[PBEsol+D3] BGe11N16 (P1) (remark: doubtful): largest single-site spin moment (m_max) = 0.130 Bohr magnetons
[HSE12] ZnV2O4 (I41/amd) (remark: not the ground state): largest single-site spin moment (m_max) = 1.665 Bohr magnetons; vs observed: ordered moment 0.65 μB (for V, 1.8 K, neutron powder diffraction)
[HISS] CsReF6(11-20) slab (R-3), 8.0 Å film: largest single-site spin moment (m_max) = 1.153 Bohr magnetons
[HSE06] MgMn2Cl6 (C2/m), free-standing 2D crystal, 1 layer (remark: not the ground state): largest single-site spin moment (m_max) = 4.613 Bohr magnetons